First-principles data

Task: estimate the HSE06 result for intermetallic IrMn (space group P4/mmm).
Answer: density of states N(E) averaged over approximately EF ± 0.4 eV 0.759 states/eV per atom, near-EF spin polarization -5.92 %, G_VRH 83.82 GPa, Young's modulus E in the Hill approximation 217.5 GPa, largest local magnetic moment (spin contribution) 4.203 μB and isotropic Poisson ratio (VRH) 0.297

Task: estimate the MACE-MPA-0 (machine-learned potential) result for magnesium iridium oxide (MgIr2O6) (space group Cmmm).
Answer: G_VRH 64.73 GPa, Young's modulus E in the Hill approximation 172.8 GPa, E − E(P42/mnm ordering) 17.38 meV/atom, isotropic Poisson ratio (VRH) 0.334, polycrystalline longitudinal sound velocity 5.570 km s⁻¹ and transverse sound velocity vt of the polycrystalline aggregate 2.779 km s⁻¹

Q: What does PBEsol give for strontium zinc fluoride (Sr2ZnF6) (space group I4/mmm)?
A: The enthalpy of formation is -3.32 eV atom⁻¹.

Task: estimate the PET-OMat-S (machine-learned potential) result for intermetallic Rh4NiAg5 (space group P3m1).
Answer: lowest zone-centre optic mode frequency (negative when imaginary) 22.13 cm^-1

Task: estimate the WC result for iron cobalt silicide (FeCoSi) (space group P6_3/mmc).
Answer: density of states N(E) averaged over approximately EF ± 0.2 eV 0.997 states/eV per atom, near-EF spin polarization -48.22 % and largest local magnetic moment (spin contribution) 2.077 μB

Task: estimate the MACE-MPA-0 (machine-learned potential) result for In3B5N5P3 (space group P3m1) (remark: doubtful: it includes the strain energy of another functional's geometry).
Answer: enthalpy of formation 0.35 eV atom⁻¹

Q: What does GW (G0W0@r²SCAN) give for yttrium gallium indium nitride (Y4GaInN6) (space group C2/m)?
A: The calculated E_gap is 1.94 eV.

Q: What does HSE06 give for cobalt nickel germanide (Co5NiGe4) (space group Pm)?
A: The density of states N(E) averaged over approximately EF ± 0.2 eV is 0.184 states/eV per atom, the near-EF spin polarization is 20.96 % and the largest local magnetic moment (spin contribution) is 2.057 μB.

Q: What does r2SCAN give for intermetallic Sc3Pb7 (space group Cmmm) (remark: without LO-TO splitting)?
A: The highest phonon wavenumber at q = 0 (without LO–TO splitting) is 167 cm^-1.

Task: estimate the RS-DDH result for wurtzite-derived Mg2PN3 (+1.2% [010] uniaxial strain).
Answer: calculated E_gap 5.68 eV
Measurements on unstrained Mg2PN3 (Cmc21) find a band gap of 5.0 eV (powder, diffuse reflectance).

Task: estimate the WC result for B19 PdTi.
Answer: density of states N(E) averaged over approximately EF ± 0.2 eV 1.183 states/eV per atom and avg. Fermi velocity vF 2.935 10⁵ m/s

Task: estimate the HSE06+D3(BJ) result for oxygen (O) (space group I4/mmm).
Answer: calculated E_gap 0.00 eV

Task: estimate the HSE06 result for magnesium palladium oxide (MgPd4O8) (space group R-3m) (+3.6% shear, axes [11-20] and [1-100]) (remark: doubtful).
Answer: calculated minimum direct band gap 1.361 eV

Task: estimate the LDA result for InAuGeSe2S2 (space group C2).
Answer: calculated E_gap 0.73 eV

Task: estimate the r2SCAN result for dichromium boride (Cr2B) (space group I4/mcm).
Answer: cell volume per atom 9.2 Å³ per atom
As measured, it has a volume of 9.67 Å³/atom (diffraction).

Q: What does PBEsol give for niobium molybdenum arsenide (NbMoAs4) (space group P2/m)?
A: The cell volume per atom is 17.1 Å³ per atom.

Task: estimate the PET-OMat-S (machine-learned potential) result for intermetallic VZnHgGa (space group I4/mmm).
Answer: G_VRH 37.26 GPa, Young's modulus E in the Hill approximation 100.0 GPa, maximum zone-centre vibrational frequency of the computational cell 212.7 cm^-1, E − E(Pmmm ordering) 8.270 meV/atom, isotropic Poisson ratio (VRH) 0.342 and polycrystalline longitudinal sound velocity 3.977 km s⁻¹

Q: What does PBEsol give for Fe2Pr2O3Se2 (space group I4/mmm)?
A: The magnetization M is 1.19 μ_B/atom.

Task: estimate the mBEEF result for wurtzite cadmium(II) sulfide (+1% [1-100] uniaxial strain, lateral dimensions fixed).
Answer: effective mass of electrons 0.18 mₑ
Experimentally, unstrained CdS (hexagonal, P63mc) has an electron mass of 0.21 m_e.

Task: estimate the PBEsol result for intermetallic NbPt2 (space group Immm).
Answer: cell volume per atom 15.5 Å³ per atom
Experiment gives it a volume of 15.60 Å³/atom (diffraction).

Q: What does PET-OMAD-S (machine-learned potential) give for intermetallic Rh3Cu2 (space group R-3m)?
A: The bulk modulus B is 228 GPa.

Task: estimate the PET-OMat-S (machine-learned potential) result for UCo2Ni2Sn (space group Imm2) (+1.2% biaxial strain in the (100) plane).
Answer: cell volume per atom 14.4 Å³ per atom

Task: estimate the HSE06 result for intermetallic Nb3Co2Cu (space group P4/mmm).
Answer: enthalpy of formation 0.24 eV atom⁻¹

Task: estimate the evGW@r²SCAN result for cesium scandium telluride (CsScTe2) (space group P6_3/mmc) (keeping the RbScTe2 lattice).
Answer: calculated minimum direct band gap 3.284 eV

Task: estimate the LDA result for Ag7Bi3 (space group C2/m).
Answer: calculated E_gap 0.00 eV

Q: What does r2SCAN give for Ni8B3C (space group P422) (+1.2% biaxial strain in the (110) plane)?
A: The unit-cell parameter a is 4.894 Å, the c is 4.321 Å, the calculated density is 8.250 g cm⁻³, the nearest-neighbor distance averaged over all atoms is 2.095 Å, the shortest B nearest-neighbour distance is 2.083 Å and the maximum first-shell B–neighbour separation r_max is 2.161 Å.

Q: What does r2SCAN give for Ca2ScIn3O8 (space group Cm)?
A: The calculated minimum direct band gap is 3.090 eV.

Task: estimate the r2SCAN result for TaW3Ni2 (space group Cmmm).
Answer: bulk modulus B 268 GPa

Task: estimate the WC result for Ag5SbO4Se (space group P4/nmm).
Answer: density of states N(E) averaged over approximately EF ± 0.4 eV 0.128 states/eV per atom

Q: What does PBEsol give for Cr3Fe3Ge2 (space group R32) (on the lattice of Cr3Mo3Ge2)?
A: The magnetization M is 0.70 μ_B/atom.

Q: What does PBEsol give for intermetallic CsKInBi (space group R3m)?
A: The enthalpy of formation is -0.19 eV atom⁻¹.

Task: estimate the AM05 result for BeZnSeTe (space group Pmm2) (-1% biaxial strain in the (010) plane).
Answer: calculated E_gap 1.33 eV